formula	symmetry	system	theory	calculated smallest direct gap [eV]	experiment
CuPt-type In$_{0.5}$Ga$_{0.5}$P	-	(11$\bar{2}$0)-oriented surface, 6.0 Å thick film	HSE06@PBE	1.327	bulk In0.5Ga0.5P (CuPt-ordered, R3m): band gap 1.85 eV (298 K, ordered alloy, smallest gap observed)
2H-ScCuO$_{2}$	-	(11$\bar{2}$0)-oriented surface, 4.9 Å thick film	HSE	3.227	bulk ScCuO2 (3-layer polytype, R-3m): optical gap 3.88 eV (powder, UV-vis absorption spectra)
alpha-PbO2-type titanium dioxide	-	(1 0 0)-oriented surface, 6.8 Å thick film	GGA-PBE	2.481	bulk TiO2 (anatase, I41/amd): smallest direct gap 3.98 eV (experiment quoted from earlier work)
bismuth selenochloride	Pnma	(0 0 1)-oriented surface, 15.0 Å thick film	PBE+D4	1.791	-
TiGeO4	Cmmm	(010) surface, 9.6 Å film	r²SCAN	1.167	-
aluminum nitride	F$\bar{4}$3m	-	PBE+D3(BJ)	4.545	AlN (F-43m): smallest direct gap 5.93 eV (film, spectroscopic ellipsometry)
GeSc$_{2}$SeTe$_{3}$	Imm2	(0 1 0)-oriented surface, 8.8 Å thick film	rev-vdW-DF2	0.721	-
wurtzite zinc telluride	P6$_{3}$mc	(11$\bar{2}$0)-oriented surface, 4.4 Å thick film	HSE	3.515	ZnTe (P63mc): optical gap 3.13 eV (nanostructure, 1.5 nm, (11-20) face, UV-Vis absorption)
ordered Mg$_{0.5}$Zn$_{0.5}$O	R$\bar{3}$m	(11$\bar{2}$0)-oriented surface, 9.1 Å thick film	PBE0@PBE	3.508	Mg0.5Zn0.5O (alloy, P63mc): band gap 4.5 eV (film)
HfSiO4	I41/amd	-	GGA-PBEsol	5.507	-
Si$_{2}$CGe	R3m	(11$\bar{2}$0)-oriented surface, 3.4 Å thick film	GGA-PBEsol	0.731	-
6H-cadmium iodide	P3m1	free-standing 2D crystal, 3-layer-thick film	HSE	3.457	CdI2 (P63mc): smallest direct gap 3.8 eV (at an unstated temperature, by optical reflectivity, on a single crystal)
SiGe	C2/m	(001) surface, 6.7 Å film, hydrogen-capped	r²SCAN	1.820	-
ordered Ge$_{0.75}$Si$_{0.25}$	P3m1	(11$\bar{2}$0)-oriented surface, 11.8 Å thick hydrogen-passivated film	HSE	1.797	-
ordered Cd$_{0.5}$Zn$_{0.5}$Te	R3m	(11$\bar{2}$0)-oriented surface, 8.8 Å thick film	PBE0@PBE	3.097	-
ordered Cd$_{0.5}$Zn$_{0.5}$Se	R3m	(11$\bar{2}$0)-oriented surface, 6.2 Å thick film	HSE06@PBE	2.556	bulk Cd0.5Zn0.5Se (alloy, F-43m): band gap 2.1 eV (experimental value quoted from Adachi's 2009 compilation)